Simulation summary

O3 Sb1 Y1 in R3m, rhombohedral by DFT-r2SCAN => density 4.842 g/cm³, mean distance to the nearest neighbour 2.025 Å, lattice constant a 6.222 Å, lattice constant c 7.938 Å, mean distance from the Sb site to its 6 nearest neighbours 2.642 Å
B1 In3 P4 in R3m, rhombohedral by AM05 => density of states within about 0.2 eV of the Fermi level 0.033 states/eV per atom
Ga7P4N3 in R3m by DFT-PBEsol => formation energy -0.23 eV/atom
Al4 Ni1 Rh1 Ru2 in Pmm2, orthorhombic, uniaxially strained by -1% along [100] by r²SCAN+SOC => volume 12.8 Å³/atom
Ir1 Li1 Sb1 Sc1 in F-43m, cubic by HSEsol => calculated smallest direct gap 1.472 eV
SiS2 in P3221 by DFT-PBEsol => lowest optical phonon at the zone centre (negative if imaginary) 58.39 cm⁻¹, mean electronic relative permittivity 6.268, long-wavelength refractive index (mean over directions) 2.504, birefringence (extraordinary less ordinary index) 0.165
Al4 Ni5 Si1 in P4/mmm, tetragonal by vdW-DF-cx (remark: doubtful: it includes the strain energy of another functional's geometry) => formation energy -0.62 eV/atom
Ba1 Br1 Cl1 H1 in Pm, monoclinic, at a pressure of 4 GPa by optB88-vdW => volume 24.8 Å³/atom
Mn1 O6 Se1 Sr2 in I4/m, tetragonal by vdW-DF2 (remark: not the ground state) => net magnetic moment 0.30 μB/atom
Te3 Ti1 in P4/mmm, tetragonal by DFT-PBEsol => lowest optical phonon at the zone centre (negative if imaginary) 49.19 cm⁻¹
alpha-Li₂O, +2.4% isotropic strain within the (110) plane by AM05 (remark: without LO-TO splitting) => highest zone-center phonon frequency 518 cm-1; vs measured: unstrained Li2O (antifluorite, Fm-3m): highest zone-centre phonon 520 cm⁻¹ (powder, Raman spectroscopy)
Sr3CaS4 in Cmmm by DFT (LDA) => volume 24.9 Å³/atom
Rb2BaThSe4 in P2/m by DFT-r2SCAN (remark: doubtful) => hole mass (harmonic mean over directions) 0.769 m_e
ZrVSn in P4/nmm by DFT-PBEsol => lattice constant a 3.856 Å, lattice constant c 7.672 Å, density 7.596 g/cm³, mean distance to the nearest neighbour 2.766 Å, mean distance from Sn to its 9 nearest neighbours 2.810 Å
Ta5NbC4 in P4/m by DFT-r2SCAN => volume 12.0 Å³/atom
La4Se3SCl4 in Pm by DFT-r2SCAN => hole mass (harmonic mean over directions) 0.750 m_e, highest zone-centre vibration of the computed cell 243.5 cm⁻¹, energy of mixing from LaSeCl and LaSCl in the Pnma structure 3.328 meV/atom
As1 In2 N1 in R3m, rhombohedral by r²SCAN+SOC => density of states within about 0.2 eV of the Fermi level 0.152 states/eV per atom, mean Fermi velocity 3.480 10⁵ m/s
tetradymite-type Bi₂Te₂Se in R-3m, rhombohedral, uniaxially strained by -1.5% along [1-100] by DFT (LDA) => energy relative to the unstrained cell 1.305 meV/atom, uniaxial stress, positive in tension -0.884 GPa
Li2 Se4 Sn1 Th1 in P2/m, monoclinic, -1% isotropic strain within the (001) plane by DFT-r2SCAN (remark: doubtful) => mean electronic relative permittivity 7.888, long-wavelength refractive index (mean over directions) 2.808
ordered Mg₀.₅Cd₀.₅SiP₂ in I-4, tetragonal by BEEF-vdW => volume 21.5 Å³/atom
ordered PbSnSe₀.₅S₀.₅Te in Pm, monoclinic by DFT-PBEsol => elastic Debye temperature 208.4 K
Al1 Na1 S2 in P-4m2, tetragonal by GAM => volume 23.1 Å³/atom
L21 YPd₂Sn, at a pressure of 10 GPa by DFT-PBEsol => calculated band gap 0.00 eV; vs measured: YPd2Sn (D0_3 (BiF3 type), Fm-3m) at ambient pressure: band gap 0 eV (a metal, no gap)
LaCuO3 in R-3c, -0.5% biaxial strain in the (10-10) plane by DFT-PBEsol (remark: without LO-TO splitting) => highest zone-center phonon frequency 597 cm-1